compound	symmetry	case	expt.	functional	remark	result
Nb3O8Ru	Immm, no. 71	-	-	LDA	-	ΔHf -2.70 eV atom⁻¹
Ba2Hf7S16	R-3, no. 148	-	-	r2SCAN	-	theoretical lowest direct band-gap energy E_dir 2.129 eV
BaO6PbSrTi	F-43m, no. 216	-	-	HSE06	-	theoretical band gap 3.19 eV
MoReS8Ta2	Cm, no. 8	-	-	LDA	doubtful	density of states within about 0.4 eV of the Fermi energy 0.243 states/eV per atom
CrTi4NbN6	P-3m1	+1% uniaxial strain along [0001], other dimensions held	-	PBEsol	-	magnetic moment per atom 0.18 Bohr magnetons per atom
AgCl2Li	Pmn21, no. 31	-	-	SevenNet-0 (machine-learned potential)	-	lowest zone-center optical phonon frequency (negative if imaginary) 24.19 1/cm
rocksalt rubidium chloride	-	-	band gap = 8.3 eV	PBEsol	-	theoretical lowest direct band-gap energy E_dir 4.804 eV
ordered Ge0.125Si0.875	Amm2, no. 38	-0.5% (100) biaxial strain	-	GFN1-xTB (tight binding)	doubtful: the gap is so narrow that the bands may be inverted	effective mass of electrons 0.29 mₑ
SnTe4W	P-6m2, no. 187	-1.5% (0001) biaxial strain	-	rev-vdW-DF2	-	V/N 27.7 Å³ per atom
Be2ClN2Y	P-6m2, no. 187	-	-	PBE	-	ρ 3.971 g/cm³; mean NN distance 2.012 Å; cell parameter a 3.124 Å; c-axis length 8.430 Å; average distance from the Y site to its 6 nearest neighbors 2.373 Å
Sn2HfTiO6	Amm2	+2.4% uniaxial strain along [001], other dimensions held	-	PBEsol	-	mean NN distance 1.972 Å; min. O–1NN distance 1.818 Å; maximum first-shell bond length around oxygen 2.201 Å
C40 niobium disilicide	P6222, no. 180	-	volume = 14.60 Å³/atom (diffraction)	r2SCAN	-	V/N 14.6 Å³ per atom
tin carbide	P63/mmc, no. 194	-	-	LDA	-	V/N 19.5 Å³ per atom
H2O4Se	P212121, no. 19	ε_[010] = +0.5%, uniaxial	-	LDA	-	theoretical band gap 3.51 eV
Ga4Al4N5P3	Pm	-	-	PET-OMat-S (machine-learned potential)	-	V/N 14.3 Å³ per atom
ordered Ba0.5Sr0.5O	R-3m, no. 166	(11-20) biaxial strain, ε∥ = -3.6%, ε⊥ = 0	-	PBEsol	doubtful	strain-induced change in total energy 34.18 meV atom⁻¹
ordered Hf0.25Zr0.75Si	Pm, no. 6	-	-	PBEsol	-	average distance from the Zr site to its 7 nearest neighbors 2.761 Å
Ag2O7P2Pd	C2/c, no. 15	-1% (010) biaxial strain	-	LDA	-	average of the two in-plane principal stresses (tension taken as positive) -0.286 GPa
monoclinic Cu2GeS3	Cc	-	band gap = 1.59 eV (exciton photoluminescence)	HSE06	-	theoretical lowest direct band-gap energy E_dir 1.208 eV
cadmium(II) sulfide	P63mc, no. 186	-	-	PBEsol	-	lowest zone-center optical phonon frequency (negative if imaginary) 36.66 1/cm
rocksalt germanium monosulfide	-	-	GeS (Pnma): volume = 20.54 Å³/atom (diffraction)	SevenNet-0 (machine-learned potential)	-	V/N 20.2 Å³ per atom
Ba2BiO6Ta	Amm2, no. 38	with the lattice vectors of Pb2BiTaO6	-	r²SCAN+rVV10	doubtful	hole effective mass (harmonic mean over directions) 0.328 mₑ
rocksalt yttrium monoselenide	-	-1.2% (001) biaxial strain	-	MACE-MPA-0 (machine-learned potential)	-	lowest zone-center optical phonon frequency (negative if imaginary) 166.5 1/cm
ScInN2	Pna21	-	-	PBE	-	effective mass of electrons 0.51 mₑ